Computed values

* LiH3S2 (C2/m): HSE06+D3 density 1.246 g/cm³, mean distance to the nearest neighbour 1.533 Å, lattice constant a 9.586 Å, lattice constant b 10.35 Å, lattice constant c 4.211 Å, β of the conventional cell 109.0 °
* MnPt$_{2}$Cu$_{6}$ (No. 12), (100) surface, 15.8 Å film: DFT (r2SCAN) (remark: not the ground state) surface energy 1.86 J/m2
* monoclinic ZnAs$_{2}$, (001) surface, 11.7 Å film: hybrid DFT (HSE06) theoretical band gap 0.73 eV; vs expt.: bulk ZnAs2 (monoclinic, P21/c): band gap = 1.05 eV (exciton optical spectroscopy)
* ZnSb$_{2}$Te (No. 160), substitutional Se impurity at the Te site (Se$_{Te}$), 1 in 7: rVV10 substitution energy -0.37 eV
* Zr$_{2}$TiSe$_{3}$Te$_{3}$ (No. 8), substitutional Br impurity at the Se site (Br$_{Se}$) (next to 3 Zr), 1 in 9: DFT-LDA density of states within about 0.4 eV of the Fermi level 0.410 states/eV per atom
* 1T-HfTe$_{2}$ (No. 164), substitutional Ta impurity at the Hf site (Ta$_{Hf}$), 1 in 9: HSE06+D3(BJ) substitution energy 2.05 eV
* RuPt$_{2}$Ni$_{2}$Al$_{5}$ (No. 99): PET-OMat-S (machine-learned potential) shear modulus (Hill average) 63.64 GPa, Young's modulus (Hill average) 170.2 GPa, elastic constant C11 211.7 GPa, elastic constant C12 145.6 GPa, elastic constant C13 155.0 GPa, elastic constant C33 236.2 GPa
* CaIrIn$_{4}$ (No. 51), (001) surface, 7.4 Å film: DFT (PBEsol) density of states within about 0.2 eV of the Fermi level 0.880 states/eV per atom